* NiLaCd₂ [Cmcm]: BEEF-vdW volume per atom 22.8 Å³/atom
* MnOsSi2 [P21]: PBEsol shortest Os nearest-neighbour distance 2.370 Å, longest Os–neighbour distance in the first coordination sphere 2.866 Å
* Ni₃PtBa₂ [R3̄m], -1% [0001] uniaxial strain: r2SCAN D(E) averaged from about 0.2 eV below to about 0.2 eV above E_F 0.445 states/eV per atom, strain energy per atom 0.405 meV per atom, σ (uniaxial, tension positive) -0.754 GPa
* Ca₄Cs₄AsPSb₂ [Aem2]: r2SCAN conduction-band effective mass 0.53 m0
* CaRbSbI₆ [P312]: HSE06 compression modulus 8 GPa
* SnInSb [I4mm], keeping the InSnBi lattice: LDA (remark: doubtful) mean magnitude of the group velocity on the Fermi surface 9.673 10⁵ m/s
* CdBa₂S₃ [Pnma]: HSE06 calculated energy band gap 3.05 eV
* CuO [R3m], +1.6% biaxial strain in the (0001) plane: PBEsol volume per atom 11.2 Å³/atom; vs observed: unstrained CuO (C2/c): volume = 10.13 Å³/atom (diffraction)
* triclinic disilver dimolybdate: r2SCAN VRH shear modulus G 19.52 GPa, Hill Young's modulus E_H 53.20 GPa, ν_VRH 0.363, v_L (polycrystal) 3.950 km/s, transverse sound velocity v_t of the polycrystalline aggregate 1.834 km/s
* Ga₂Au₂CaSr [P3̄m1], -2% [0001] uniaxial strain: r2SCAN volume per atom 23.0 Å³/atom
* Ni₄CuCo₃ [P4/mmm], keeping the Co₃CuAl₄ lattice: r2SCAN D(E) averaged from about 0.2 eV below to about 0.2 eV above E_F 1.034 states/eV per atom, spin polarization ratio near the Fermi energy -69.40 %, largest atomic spin magnetic moment 2.091 μB
* Al₄CuAg₂Ir [P3m1], +1.5% isotropic strain within the (0001) plane: PBEsol volume per atom 15.9 Å³/atom